compound & space group & system & functional & remark & result & experimental value \\
\hline
AgNi8In3 & R3m, #160 & - & r2SCAN meta-GGA & - & enthalpy of formation 0.0 eV atom⁻¹ & - \\
C2H7NS & Cc, #9 & - & rVV10 & - & cell volume per atom 9 Å³ per atom & volume 9.54 Å³/atom (193 K, diffraction) \\
Au7AgCoSn3 & Imm2, #44 & - & HISS & - & calculated E_gap 0.0 eV & - \\
AgCu4NiSn2 & Pm, #6 & - & SevenNet-0 (machine-learned potential) & without LO-TO splitting & highest Γ-point phonon frequency 211 cm-1 & - \\
Ag3CuAl6 & P3m1, #156 & - & MACE-MPA-0 (machine-learned potential) & - & bulk modulus 75 GPa & - \\
Tl2CdPbS4 & P42/mcm, #132 & - & SevenNet-0 (machine-learned potential) & - & enthalpy of formation -0.3 eV atom⁻¹ & - \\
Ta3NbW2Co2 & Pmm2, #25 & using the Ta3NbW2Ru2 cell parameters & DFT (PBEsol) & - & net magnetic moment μ 0.2 Bohr magnetons per atom & - \\
VHf3S4Te4 & P3m1, #156 & - & PBEsol+DMFT & - & largest persistent d-electron local moment in the paramagnet 1.498 μB; largest instantaneous d-shell magnetic moment 2.359 μB; quasiparticle mass enhancement 2.379 & - \\
U2Pt2Sn & P4/mbm & +1.5% shear strain between [100] and [001] & DFT (PBEsol) & - & mean nearest-neighbor separation 2.833 Å; shortest U nearest-neighbour distance 2.795 Å; maximum distance from U to its first-shell neighbors 2.977 Å & - \\
Pt2Tl3 & P-3m1, #164 & - & PET-OMat-S (machine-learned potential) & - & enthalpy of formation 0.0 eV atom⁻¹ & - \\
SrPdCu4 & P-6m2, #187 & ε_biax = +1.5% in the (0001) plane & HSE06 hybrid DFT & - & D(E) averaged from about 0.2 eV below to about 0.2 eV above EF 0.212 states/eV per atom & - \\
Pb3CdSSe3 & Imm2, #44 & +1% uniaxial deformation along [100] & rVV10 & doubtful & harmonic mean of the directional hole effective masses 0.240 m_e & - \\
Ga7P5As2 & I-4m2, #119 & - & DFT (PBEsol) & - & calculated E_gap 1.3 eV & - \\
Mg2Pb5S5Se2 & Cm, #8 & -3% uniaxial deformation along [010] & r2SCAN meta-GGA & - & lattice constant a 18.19 Å; lattice parameter b 3.965 Å; lattice parameter c 10.19 Å; crystal density 6.768 g/cc; mean nearest-neighbor separation 2.752 Å; shortest Se nearest-neighbour distance 2.842 Å & - \\
AcAuTeO6 & P312 & - & PBEsol+SOC & doubtful: a missing or small moment may come from starting with too little spin, or none & calculated E_gap 0.0 eV & - \\
stillwellite-type SrBPO5 & - & - & DFT (PBEsol) & - & onset of the high-absorption region (α ≥ 10/μm) 7.387 eV; reflectance R at λ = 589 nm 7.366 %; real refractive index (589 nm) 1.745; absorption index k at 589 nm 0.000; real refractive index (193 nm) 2.025; absorption index k at 193 nm 0.008 & - \\